Calculated properties

Calculations on H5NBr2 (space group Imm2) (under an applied pressure of 2 GPa) with DD-r²SCANH (remark: doubtful: the step to a band edge, which was taken from another method's bands, may not hold here) yield a computed E_g of 7.54 eV.
Calculations on Ag2GaAlSe4 (space group I-42m) with hybrid DFT (HSE06) yield a computed E_g of 1.31 eV.
With hybrid DFT (HSE06), we obtain for Ga3BNAs3 (space group Pmm2) a computed E_g of 0.16 eV.
With hybrid DFT (HSE06), we obtain for Fe6SnGe (space group P4/mmm) (at the lattice parameters of Fe6AlGe) a computed E_g of 0.00 eV.
Calculations on NbAs (niobium monoarsenide) (space group I4_1md) ((100) biaxial strain, ε_∥ = +2.4%, ε_⊥ = 0) with DFT (r2SCAN) yield a computed E_g of 0.00 eV. Experiment gives unstrained NbAs (I41md) a band gap of 0 eV (a metal, no gap).
Calculations on Al2PBi (space group I-42d) with MS2 yield a computed E_g of 1.22 eV.
Calculations on Ta3Nb2Ag (space group P4/mmm) with hybrid DFT (HSE06) yield a computed E_g of 0.00 eV.
Calculations on hcp Ag (space group P63/mmc) with HSEsol yield a computed E_g of 0.00 eV. Measurements on Ag (Fm-3m) find a band gap of 0 eV (a metal, no gap).